Calculated properties

## InBAsSb (R3m, no. 160)
r2SCAN+D3(BJ) results
formation energy per atom: 0.13 eV/atom

## Cu2SnS3 (Cc)
LDA results
volume per atom: 18.9 Å3/atom
lab value: volume = 20.11 Å³/atom (diffraction)

## Ni9Fe2Mn (P-3m1, no. 164)
PBEsol results
electronic DOS in a window of about ±0.4 eV centered on the Fermi energy: 0.843 states/eV per atom
degree of spin polarisation around EF: -34.67 %
largest local magnetic moment (spin contribution): 3.181 Bohr magnetons

## NiCs2Sb2 (Cmcm, no. 63)
PBE results
cell parameter a: 7.843 Å
unit-cell parameter b: 14.83 Å
unit-cell parameter c: 6.661 Å

## monoclinic HfO2 (P21/c, no. 14), -3% uniaxial strain along [010]
vdW-DF-cx results
conduction-band effective mass: 2.55 mₑ

## MnPt (P4/mmm, no. 123)
PBEsol results
remark: not the ground state
electronic DOS in a window of about ±0.2 eV centered on the Fermi energy: 0.586 states/eV per atom
average electron speed at the Fermi level: 4.924 10⁵ m/s
degree of spin polarisation around EF: -10.32 %
Hill shear modulus: 77.10 GPa
VRH-averaged elastic modulus E: 201.8 GPa
elastic stiffness c11: 270.8 GPa

## ordered HgS0.5Se0.25Te0.25 (Pmmm, no. 47)
PBEsol results
remark: doubtful
mean nearest-neighbor separation: 2.791 Å
unit-cell parameter c: 8.035 Å

## geikielite (TiMgO3)
r2SCAN results
calculated band gap: 4.02 eV
lab value: band gap = 3.7 eV (geikielite)